DFT results

According to PBEsol, AlCu (P-1, #2) has a calculated bandgap of 0.00 eV. Measurements on AlCu (body-centered orthorhombic) find a band gap of 0 eV (metallic, no gap). At the MACE-MPA-0 (machine-learned potential) level, BeZnSeTe (P3m1, #156) shows an atomic volume of 23.3 Å3/atom. At the PBE level, Hf2TiTaN4 (P2/m, #10) shows a density of electronic states g(E) within roughly 0.2 eV on either side of the Fermi level of 0.389 states/eV per atom. At the PBEsol level, Ag2TeO3 (C2/m, #12) shows an electron band mass of 1.02 m0. According to SevenNet-l3i5 (machine-learned potential), calcite-type FeCO3 ((0001) in-plane biaxial strain of -1.6%) has a strain energy Es of 3.770 meV/atom and a mean in-plane stress σ∥ (positive = tensile) of -3.743 GPa. According to PBE, BaSrZrTiO6 (Pmmm, #47) (under 4 GPa) has an electron band mass of 0.61 m0. According to PET-OMat-S (machine-learned potential), Cs2Pb2Cl3Br3 (P4mm, #99) has a ΔEf of -1.56 eV/atom. At the RPBE level, FeNiO2 (C2/m, #12) (under uniaxial strain of +1% in the [010] direction) (remark: doubtful: the average over energy may be far from the value at the Fermi level itself, and can even change the other way) shows a density of electronic states g(E) within roughly 0.4 eV on either side of the Fermi level of 0.770 states/eV per atom. According to LDA, Sr2TiNbO6 (P4/mmm, #123) ((001) in-plane biaxial strain of +1.5%) has a calculated bandgap of 0.00 eV. At the PBEsol level, MoIr (R-3m, #166) ((0001) in-plane biaxial strain of +3%) shows a density of electronic states g(E) within roughly 0.2 eV on either side of the Fermi level of 0.830 states/eV per atom, an avg. Fermi velocity vF of 6.128 10⁵ m/s, a strain energy Es of 50.83 meV/atom and a mean in-plane stress σ∥ (positive = tensile) of 17.95 GPa. According to PBEsol, Ba2InNbO6 (P4/mmm, #123) ((001) in-plane biaxial strain of +1%) has a frequency of the lowest Γ-point optical mode (negative values denote imaginary frequencies) of -243.7 cm^-1. At the r2SCAN+rVV10 level, W3SnSe3Te5 (Pm, #6) shows a density of electronic states g(E) within roughly 0.4 eV on either side of the Fermi level of 0.371 states/eV per atom. According to PBE, ZrTi3O8 (C222) (+1.5% uniaxial strain along [010]) has a unit-cell edge length a of 5.424 angstrom, a b lattice parameter of 10.18 angstrom, a c lattice constant of 5.431 angstrom, a calculated density of 4.019 g/cm^3, an average nearest-neighbor distance of 1.952 angstrom and a minimum first-shell coordination distance d_min of Ti of 1.923 angstrom. According to LAK, Au3Bi (Pmmn, #59) has a calculated bandgap of 0.00 eV. According to PBEsol, Cd2SnSe2Te (Imm2, #44) has an atomic volume of 25.1 Å3/atom. According to PBEsol, LiRh (P-6m2, #187) ((0001) in-plane biaxial strain of -3%) has a unit-cell edge length a of 2.557 angstrom, a c lattice constant of 4.391 angstrom, a calculated density of 7.339 g/cm^3, an average nearest-neighbor distance of 2.557 angstrom, a minimum first-shell coordination distance d_min of Rh of 2.557 angstrom and a longest Rh bond length in the first coordination shell of 2.646 angstrom. When unstrained LiRh (LiRh type, P-6m2) is measured, a = 2.649, c = 4.359 Å. At the PBEsol level, ordered W0.5Mo0.5O2 (P-6m2, #187) ((0001) in-plane biaxial strain of -3%) shows an electron band mass of 0.68 m0. According to SevenNet-l3i5 (machine-learned potential), Ni6Si2Ge (P-6, #174) (under 5 GPa) (remark: doubtful: it relaxed to a cell whose proportions differ from the given one's by over 8%) has an atomic volume of 11.2 Å3/atom. At the HSE06@PBE level, Sr2NI (R-3m, #166) shows a calculated lowest direct band-gap energy E_dir of 2.906 eV. According to PET-OMat-S (machine-learned potential), stannite Cu2ZnSnSe4 has an atomic volume of 23.9 Å3/atom. In experiments on it, the volume is 22.93 Å³/atom (diffraction). At the PBE level, Cu3Au-type Pt3Zn (under uniaxial strain of +2% in the [001] direction) shows an atomic volume of 15.3 Å3/atom. In the lab, unstrained Pt3Zn (Pm-3m) shows a volume of 14.75 Å³/atom (diffraction). At the PBE level, TiO2(B) (under uniaxial strain of +3.6% in the [001] direction) (remark: doubtful) shows a hole conductivity effective mass (directional harmonic mean) of 3.687 m0. In experiments on unstrained TiO2 (anatase, I41/amd), the hole mass is 0.8 m_e (298 K). At the PBE level, TaMo (R-3m, #166) shows an atomic volume of 17.4 Å3/atom. At the PBE0@PBE level, MgZn5O6 (P3m1) shows a calculated lowest direct band-gap energy E_dir of 3.431 eV. At the PBE0@PBE level, InGaO3 (Cm) (+3% uniaxial strain along [001], other dimensions held) shows a calculated lowest direct band-gap energy E_dir of 3.322 eV. When unstrained InGaO3 (β-Ga2O3 type, C2/m) is measured, the band gap is 3.3 eV (approximate). At the PET-OMat-S (machine-learned potential) level, CrMn2GaN (P4/mmm, #123) ((001) in-plane biaxial strain of -1%) shows an atomic volume of 10.8 Å3/atom. At the PBEsol+D3(BJ) level, Al6P4SbAs (Cm, #8) (remark: doubtful) shows a hole conductivity effective mass (directional harmonic mean) of 0.459 m0. At the MACE-MPA-0 (machine-learned potential) level, anatase HfO2 shows a relative total energy (Pca21 phase taken as zero) of -19.95 meV/atom. According to HSE06@PBE, a sheet of SnBiSbTe4 (remark: doubtful) has an ionisation energy of 4.96 eV. At the revPBE level, Sc2GaAlO6 (P-6m2, #187) shows a calculated lowest direct band-gap energy E_dir of 3.510 eV. According to PBEsol, TaCu (R-3m, #166) has a ΔEf of 0.28 eV/atom. According to PBEsol, Co3NiIn2 (Amm2, #38) has a net magnetization of 0.66 μB per atom.